First-principles data

DFT-LDA predicts that trigonal NbZrSe4 in P-3m1, no. 164 has a calculated bandgap energy of 0.00 eV.
PET-MAD-S 1.6 (machine-learned potential) gives trigonal Al2YN3 in P-3m1, no. 164 a polycrystalline shear modulus in the Voigt-Reuss-Hill approximation of 136.1 GPa, a Hill-averaged Young's modulus of 335.1 GPa, a single-crystal elastic constant C11 of 406.2 GPa, a single-crystal elastic constant C12 of 148.3 GPa, a single-crystal elastic constant C13 of 62.71 GPa and a single-crystal elastic constant C33 of 511.2 GPa.
DFT-LDA predicts that hcp Sc in P63/mmc (remark: without LO-TO splitting) has a top zone-centre optical mode of 232 cm^-1. Experimentally, Sc (P63/mmc) has a highest zone-centre phonon of 230.5 cm⁻¹ (inelastic neutron scattering).
rSCAN gives tetragonal CuRuTaTi in P4mm, no. 99 an electronic DOS in a window of about ±0.2 eV centered on the Fermi energy of 0.518 states/eV per atom and an average v_F of 2.814 10⁵ m/s.
DFT (PBEsol) gives rhombohedral GaYN2 in R-3m, no. 166 a calculated lowest direct band-gap energy E_dir of 1.918 eV.
DFT (PBEsol) predicts that trigonal ordered W0.5Mo0.5N in P3m1, no. 156 has an electronic DOS in a window of about ±0.2 eV centered on the Fermi energy of 0.640 states/eV per atom.
MACE-MPA-0 (machine-learned potential) predicts that tetragonal ordered Sn0.2Si0.3Ge0.5 in I-4m2, no. 119 has a bulk elastic modulus of 61 GPa.
MACE-MPA-0 (machine-learned potential) predicts that hexagonal RhHfGe in P-62m, no. 189 (uniaxial strain ε = -1% along [0001]) has a strain energy E_s of 0.677 meV per atom and a uniaxial stress σ (positive in tension) of -1.279 GPa.
GW (G0W0@PBE) gives trigonal YGa2InN4 in P3m1, no. 156 a calculated bandgap energy of 1.48 eV.
DFT (PBEsol) gives orthorhombic tridymite (SiO2) in C2221 an average electron effective mass of 0.55 m_0. In experiments on SiO2 (amorphous), the electron mass is 0.5 m_e (film, tunnelling effective mass, thermally grown thin oxide, Fowler-Nordheim tunnelling).
DFT (PBE) gives ZrTiGe2 in Pmma an average volume per atom of 18.0 Å^3/atom.
r2SCAN meta-GGA predicts that tetragonal AgNaO in I4/mmm, no. 139 (initial space group I-4m2) has a ΔE_f of -0.94 eV per atom.